First-principles data

Within r2SCAN, CrCl [I4/mmm] is found to have a net spin moment of 0.00 μ_B/atom.

Ti4CrC5 [I4/m] was studied in r2SCAN, where its max. atomic moment equals 1.71 Bohr magnetons, its volume magnetization μ$_{0M}$ equals 0.00 T, its absolute value of the spin polarization at E$_F$ equals 0.00 % and its magnetic energy difference ΔE = E$_{other}$ − E$_{FM}$ (lowest-energy other order) equals -58 meV per magnetic atom.

Within r2SCAN+rVV10, LaSbTe$_3$ [R3m, no. 160] is found to have a net spin moment of 0.00 μ_B/atom.

Ir$_2$Ni$_3$BaO$_{12}$(01$\bar{1}$2) [P$\bar{3}$, no. 147] was studied in r2SCAN, where its γ$_{surf}$ equals 0.90 J m-2.

Fe$_4$Bi$_6$O$_{15}$ [P1, no. 1] was studied in r2SCAN+U, where its shear modulus of elasticity equals 27 GPa and its Young's modulus equals 70 GPa.

α-Be$_3$N$_2$ was studied in the RPA on the rivals' mixture (on r2SCAN's orbitals), where its energy relative to the competing phase assemblage in the random-phase approximation equals -1200 meV per atom.

Within r2SCAN+U, Mo$_3$Ni$_2$O$_8$ [P6$_3$mc, no. 186] is found to have an average volume per atom of 10.9 Å³/atom.

Co3Si5 [I4/m] was studied in r2SCAN (remark: the magnetic order is undecided), where its max. atomic moment equals 0.49 Bohr magnetons, its volume magnetization μ$_{0M}$ equals 0.04 T, its absolute value of the spin polarization at E$_F$ equals 1 % and its magnetic energy difference ΔE = E$_{other}$ − E$_{FM}$ (lowest-energy other order) equals 1 meV per magnetic atom.

InFeCeCl$_6$ [P4$_2$nm, no. 102] was studied in r2SCAN+U (remark: the magnetic order is undecided), where its net spin moment equals 0.56 μ_B/atom.

Within r2SCAN, Cr$_3$B$_7$O$_{13}$Br [F$\bar{4}$3c, no. 219] is found to have a density ρ of 3.87 g/cm3, a ΔE vs. competing phases of -27 meV per atom and a cohesive energy per atom of 6.23 eV atom⁻¹.

Ga$_2$Ge$_3$N$_4$ [P1, no. 1] was studied in r2SCAN, where its density ρ equals 5.51 g/cm3, its ΔE vs. competing phases equals 64 meV per atom and its cohesive energy per atom equals 4.34 eV atom⁻¹.

Ba$_4$P$_2$Te [I$\bar{4}$2d, no. 122] was studied in the RPA on formation and cohesion (on r2SCAN's orbitals), where its ΔE$_f$^RPA equals -1.48 eV atom⁻¹ and its RPA atomization energy per atom equals 3.78 eV atom⁻¹.

GaInCr$_4$C$_2$ [P$\bar{6}$m2, no. 187] was studied in r2SCAN, where its max. atomic moment equals 2.03 Bohr magnetons, its volume magnetization μ$_{0M}$ equals 0.05 T, its absolute value of the spin polarization at E$_F$ equals 33 % and its magnetic energy difference ΔE = E$_{other}$ − E$_{FM}$ (lowest-energy other order) equals -116 meV per magnetic atom.

Within r2SCAN, Pd$_5$Co$_2$Mg$_4$Sb$_4$ [P$\bar{4}$2m, no. 111] is found to have a density ρ of 7.83 g/cm3, a ΔE vs. competing phases of 140 meV per atom, a cohesive energy per atom of 3.56 eV atom⁻¹ and a N(E$_F$) of 0.26 per eV per atom.

Within r2SCAN+rVV10, MgGeAs$_2$ [P2$_1$2$_1$2$_1$, no. 19] is found to have an E$_f$ of -0.27 eV atom⁻¹.

Nb$_3$RuO$_{10}$ [I4/mmm, no. 139] (double counting: following, bands: pbesol, kelvin: 600) was studied in PBEsol+DMFT at 600 K, paramagnetic, where its paramagnetic DMFT band gap equals 0.0 eV, its m*/m$_{band}$ (DMFT) equals 1.49, its DMFT electronic specific heat coefficient per formula unit equals 22.7 mJ/(mol K²), its largest screened local moment along one axis from paramagnetic DMFT equals 0.67 Bohr magnetons and its max. local √⟨m_z²⟩ (DMFT) equals 1.74 Bohr magnetons.

Within r2SCAN+D4, ZrSi$_2$S$_6$ [P2$_1$/c, no. 14] is found to have a net spin moment of 0.00 μ_B/atom.

Cr6PdGa4 [P4/mmm] was studied in r2SCAN, where its shear modulus of elasticity equals 72 GPa and its Young's modulus equals 174 GPa.

Within HSE06, TcAs4 [C2/c] is found to have an E$_f$ of -0.25 eV atom⁻¹.

Re$_2$Cr$_2$LiF$_{15}$ [C2/c, no. 15] was studied in r2SCAN+U, where its shear modulus of elasticity equals 27 GPa and its Young's modulus equals 61 GPa.

PdSi$_3$ [Cmcm, no. 63] was studied in r2SCAN, where its density ρ equals 4.33 g/cm3, its ΔE vs. competing phases equals 56 meV per atom, its cohesive energy per atom equals 4.73 eV atom⁻¹ and its N(E$_F$) equals 0.11 per eV per atom.

ZnCr$_2$Sc [P4/nmm, no. 129] (compare: mixture) was studied in RPBE, where its RPBE band gap equals 0.00 eV.

CdSb [R$\bar{3}$m, no. 166] was studied in r2SCAN+D4, where its average volume per atom equals 32.9 Å³/atom. As measured, CdSb (Pbca) has a volume of 28.46 Å³/atom (diffraction).

LiB$_3$O$_2$N$_2$ [P$\bar{4}$m2, no. 115] was studied in r2SCAN, where its density ρ equals 3.19 g/cm3, its ΔE vs. competing phases equals 118 meV per atom and its cohesive energy per atom equals 6.28 eV atom⁻¹.

ZnCu$_2$O$_2$ [P2$_1$2$_1$2$_1$, no. 19] was studied in r2SCAN+rVV10, where its bulk modulus B equals 41 GPa.

Within HSE06, Mg3Rh2H12 [R3] is found to have a calculated band gap of 3.98 eV.

V$_2$LiF$_6$ [P321, no. 150] was studied in r2SCAN+U, where its calculated direct gap E$_g$^dir equals 0.23 eV.

Pt$_2$CoTe$_4$ [P$\bar{3}$m1, no. 164] was studied in r2SCAN+rVV10, where its E$_f$ equals -0.34 eV atom⁻¹.

Within r2SCAN, Ta$_2$In$_2$O$_5$ [C2/m, no. 12] is found to have a calculated band gap of 0.00 eV.

MoSnO$_4$ [C2, no. 5] was studied in r2SCAN, where its shear modulus of elasticity equals 10 GPa and its Young's modulus equals 22 GPa.

Ta3Ni4 [I4/mmm] was studied in r2SCAN, where its net spin moment equals 0.00 μ_B/atom.

The (211) surface of NiPt [Pmma] was studied in r2SCAN, where its E$_{vac}$ − E$_F$ equals 5.06 eV.